{"compound": "AlGaSbAs", "space_group": "Pmm2", "method": "GGA-PBEsol", "remark": "without LO-TO splitting", "highest Γ-point phonon frequency [cm-1]": 342}
{"compound": "HfGeO4", "space_group": "Cmmm", "system": "+3% biaxial strain in the (001) plane", "method": "SevenNet-l3i5 (machine-learned potential)", "remark": "without LO-TO splitting", "highest Γ-point phonon frequency [cm-1]": 701}
{"compound": "c-boron nitride", "method": "r²SCAN", "remark": "without LO-TO splitting", "highest Γ-point phonon frequency [cm-1]": 1041, "measured": "highest zone-centre phonon 1056 cm⁻¹ (zinc blende (cubic), Raman scattering)"}
{"compound": "B20 cobalt monosilicide", "space_group": "P2₁3", "system": "(001) biaxial strain, ε = -4.5%", "method": "PET-OMat-S+D3(BJ) (machine-learned potential)", "remark": "without LO-TO splitting", "highest Γ-point phonon frequency [cm-1]": 519, "measured": "unstrained CoSi (B20 cubic, P213): highest zone-centre phonon 423.4 cm⁻¹ (single crystal, 40 K, inelastic neutron scattering)"}
{"compound": "LiMnC₂O₆", "space_group": "R32", "method": "PET-OMat-S (machine-learned potential)", "remark": "without LO-TO splitting", "highest Γ-point phonon frequency [cm-1]": 1370}
{"compound": "In₃GaSe₃S", "space_group": "P3m1", "method": "PET-OMat-S+D3(BJ) (machine-learned potential)", "remark": "without LO-TO splitting", "highest Γ-point phonon frequency [cm-1]": 277}
{"compound": "Li₆AsO₅Cl", "space_group": "F-43m", "method": "SevenNet-l3i5 (machine-learned potential)", "remark": "without LO-TO splitting", "highest Γ-point phonon frequency [cm-1]": 790}
{"compound": "GeSSe", "system": "2D sheet, both in-plane lattice constants changed by +2%", "method": "GGA-PBEsol", "remark": "without LO-TO splitting", "highest Γ-point phonon frequency [cm-1]": 364}
{"compound": "SrCaGaNbO6", "space_group": "I-4", "method": "MACE-MPA-0 (machine-learned potential)", "remark": "without LO-TO splitting", "highest Γ-point phonon frequency [cm-1]": 771}
{"compound": "FeCoPtNi", "space_group": "Pm", "method": "PET-OMat-S (machine-learned potential)", "remark": "without LO-TO splitting", "highest Γ-point phonon frequency [cm-1]": 261}
{"compound": "In₃P₂Sb", "space_group": "P3m1", "method": "PBE+D4", "remark": "without LO-TO splitting", "highest Γ-point phonon frequency [cm-1]": 312, "measured": "In3P2Sb (alloy, F-43m): highest zone-centre phonon 295 cm⁻¹ (film, room-temperature Raman scattering)"}
{"compound": "Cu6GaGe", "space_group": "Pmm2", "method": "PET-OMAD-S (machine-learned potential)", "remark": "without LO-TO splitting", "highest Γ-point phonon frequency [cm-1]": 242}
{"compound": "rutile TiO2", "space_group": "P42/mnm", "system": "+0.75% biaxial strain in the (001) plane", "method": "SevenNet-l3i5 (machine-learned potential)", "remark": "without LO-TO splitting", "highest Γ-point phonon frequency [cm-1]": 746, "measured": "unstrained TiO2 (rutile, P42/mnm): highest zone-centre phonon 24.78 THz (B2g mode, Raman scattering)"}
{"compound": "Sc₂H₃Br₃", "space_group": "R32", "method": "vdW-DF-cx", "remark": "without LO-TO splitting", "highest Γ-point phonon frequency [cm-1]": 1484}
{"compound": "SrAl₂TiO₆", "space_group": "R32", "method": "MACE-MPA-0 (machine-learned potential)", "remark": "without LO-TO splitting", "highest Γ-point phonon frequency [cm-1]": 797}
{"compound": "Au₅Ag₂", "space_group": "R-3m", "method": "PET-OMAD-S (machine-learned potential)", "remark": "without LO-TO splitting", "highest Γ-point phonon frequency [cm-1]": 161}
{"compound": "KO₄I", "space_group": "F-43m", "method": "GGA-PBE", "remark": "without LO-TO splitting", "highest Γ-point phonon frequency [cm-1]": 802}
{"compound": "Co2FeSi", "space_group": "Fm-3m", "method": "GGA-PBE", "remark": "without LO-TO splitting", "highest Γ-point phonon frequency [cm-1]": 313}
{"compound": "CaC2-type barium peroxide", "system": "+1.8% [001]/[100] shear strain", "method": "GGA-PBE", "remark": "without LO-TO splitting", "highest Γ-point phonon frequency [cm-1]": 880, "measured": "unstrained BaO2 (I4/mmm): highest zone-centre phonon 843 cm⁻¹ (powder, Raman)"}
{"compound": "Pt₃Hg", "space_group": "Pm-3m", "system": "+1.6% equibiaxial strain in (111), other strain components zero", "method": "r²SCAN", "remark": "without LO-TO splitting", "highest Γ-point phonon frequency [cm-1]": 156}
{"compound": "Ga₃Sn", "space_group": "Cm", "method": "BLYP", "remark": "without LO-TO splitting", "highest Γ-point phonon frequency [cm-1]": 180}
{"compound": "ordered Ga₀.₂₅Al₀.₇₅N", "space_group": "P3m1", "system": "-0.8% uniaxial strain parallel to [0001]", "method": "LDA", "remark": "without LO-TO splitting", "highest Γ-point phonon frequency [cm-1]": 829}
{"compound": "Sr₂LaNbO₆", "space_group": "P4/mmm", "method": "MACE-MPA-0 (machine-learned potential)", "remark": "without LO-TO splitting", "highest Γ-point phonon frequency [cm-1]": 741}
{"compound": "WMoP2As2", "space_group": "Cm", "method": "PET-OMAD-S (machine-learned potential)", "remark": "without LO-TO splitting", "highest Γ-point phonon frequency [cm-1]": 428}
{"compound": "W₅Ta", "space_group": "Cmmm", "method": "PET-OMat-S (machine-learned potential)", "remark": "without LO-TO splitting", "highest Γ-point phonon frequency [cm-1]": 209}
{"compound": "Si3Ge5", "space_group": "P-43m", "method": "GFN1-xTB (tight binding)", "remark": "without LO-TO splitting", "highest Γ-point phonon frequency [cm-1]": 327}
{"compound": "pyrite-type magnesium ditelluride", "system": "(111) biaxial strain, ε = -1.5%", "method": "PET-OMat-S+D3(BJ) (machine-learned potential)", "remark": "without LO-TO splitting", "highest Γ-point phonon frequency [cm-1]": 246}
{"compound": "LaGe2TaO8", "space_group": "I-4m2", "system": "on the lattice of LaSi2TaO8", "method": "GGA-PBE", "remark": "without LO-TO splitting", "highest Γ-point phonon frequency [cm-1]": 914}
{"compound": "La4N2Te3", "space_group": "Pnnm", "method": "r²SCAN+D3(BJ)-ATM", "remark": "without LO-TO splitting", "highest Γ-point phonon frequency [cm-1]": 494}
{"compound": "rock-salt silver chloride", "method": "GGA-PBEsol", "remark": "without LO-TO splitting", "highest Γ-point phonon frequency [cm-1]": 117, "measured": "highest zone-centre phonon 119 cm⁻¹ (25 K, far-infrared reflection)"}
{"compound": "Ni3Cu3Sn2", "space_group": "Pm", "method": "MACE-MPA-0 (machine-learned potential)", "remark": "without LO-TO splitting", "highest Γ-point phonon frequency [cm-1]": 218}
{"compound": "NaLiS2", "space_group": "P63/mmc", "method": "LDA", "remark": "without LO-TO splitting", "highest Γ-point phonon frequency [cm-1]": 399}